{"compound": "CsCuSe4", "space_group": "P2_12_12_1, #19", "method": "DFT-HSE06", "calculated minimum vertical gap between the valence and conduction bands [eV]": 2.01, "calculated fundamental gap including spin–orbit effects [eV]": 1.91}
{"compound": "LiPdPt6", "space_group": "Fm-3m, #225", "method": "DFT-r2SCAN", "formation enthalpy [eV per atom]": -0.3}
{"compound": "Cu2BeGeS4", "space_group": "I-4, #82", "system": "neutral vacant Cu site, under copper-rich conditions", "method": "DFT-r2SCAN", "E_form [eV]": 0.7}
{"compound": "BaCu7Ga6", "space_group": "Ibam, #72", "method": "DFT-r2SCAN", "formation enthalpy [eV per atom]": -0.3}
{"compound": "LiCu3TiSe4", "space_group": "P-43m", "measured": "band gap 1.86 eV (powder, diffuse reflectance)", "method": "DFT-HSE06", "calculated minimum vertical gap between the valence and conduction bands [eV]": 2.68, "calculated fundamental gap including spin–orbit effects [eV]": 2.16}
{"compound": "Cr3N2", "space_group": "R-3c", "system": "(01-15) surface", "method": "DFT-r2SCAN", "E_vac − E_F [eV]": 3.9}
{"compound": "Tb3Co2Ge4", "space_group": "C2/m", "method": "DFT-r2SCAN", "remark": "4f moments left out", "largest site-resolved magnetic moment [Bohr magnetons]": 1.09, "J_s [T]": 0.00, "absolute spin polarisation at the Fermi level [%]": 0.00, "min(E_non-FM) − E_FM [meV per magnetic atom]": -47.1}
{"compound": "K2HfO3", "space_group": "P6_3/mcm, #193", "method": "r2SCAN+rVV10", "ρ [g/cc]": 5.66, "ΔE vs. competing phases [meV/atom]": -43, "cohesive energy E_c [eV per atom]": 5.62}
{"compound": "Zr3AsTe3", "space_group": "Cm, #8", "method": "r2SCAN+rVV10", "formation enthalpy [eV per atom]": -1.1}
{"compound": "α-PdBi2", "space_group": "C2/m", "method": "r2SCAN+rVV10", "formation enthalpy [eV per atom]": -0.2}
{"compound": "Zr2IrGa8", "space_group": "P4/mmm", "system": "(101) surface", "method": "DFT-r2SCAN", "E_vac − E_F [eV]": 4.1}
{"compound": "Pb3Si", "space_group": "P-4m2, #115", "method": "r2SCAN+rVV10", "formation enthalpy [eV per atom]": 0.4}
{"compound": "Mg3MoO6", "space_group": "R-3, #148", "method": "DFT-r2SCAN", "formation enthalpy [eV per atom]": -2.6}
{"compound": "Ag2ZnGeSeS3", "space_group": "Cm, #8", "method": "HSE06 with spin-orbit coupling where it matters, at 300 K", "hole density-of-states effective mass (HSE06) [m₀]": 1.64}
{"compound": "NiAl2", "space_group": "I4/mmm, #139", "method": "DFT-r2SCAN", "bulk elastic modulus [GPa]": 124}
{"compound": "Ti2SiC MAX phase", "system": "H in an interstitial position", "method": "DFT-r2SCAN", "binding energy for single-H insertion [eV]": -0.36, "lattice volume expansion due to a single hydrogen interstitial [Å3]": 1.3, "difference in total cell magnetic moment (with minus without one interstitial H atom) [Bohr magnetons]": 0.00}
{"compound": "LaIr2O6", "space_group": "P-31m, #162", "method": "DFT-HSE06", "calculated energy band gap [eV]": 0.7}
{"compound": "Sc4Pd2In5", "space_group": "Pbam, #55", "method": "DFT-r2SCAN", "calculated energy band gap [eV]": 0.0}
{"compound": "Ni3CdN(100) surface", "space_group": "Pm-3m, #221", "method": "DFT-r2SCAN", "CO adsorption energy (r2SCAN) [eV]": -2.03}
{"compound": "Sc8ReAu2", "space_group": "C2/m", "method": "DFT-r2SCAN", "mean atomic volume [Å^3/atom]": 21}
{"compound": "MnMoN2", "space_group": "Pbcm", "system": "(112) surface", "method": "DFT-r2SCAN", "remark": "perhaps lowered by a distortion", "surface energy σ [J/m²]": 2.3}
{"compound": "Ti2GaC MAX phase", "method": "DFT-r2SCAN", "lowest E_f (antisite pair) [eV]": 4.50}
{"compound": "ErRhGa", "space_group": "Pnma, #62", "method": "DFT-r2SCAN", "formation enthalpy [eV per atom]": -1.0}
{"compound": "CeCo2Ge2", "space_group": "I4/mmm, #139", "method": "DFT-r2SCAN", "elastic shear modulus [GPa]": 65, "elastic modulus [GPa]": 163}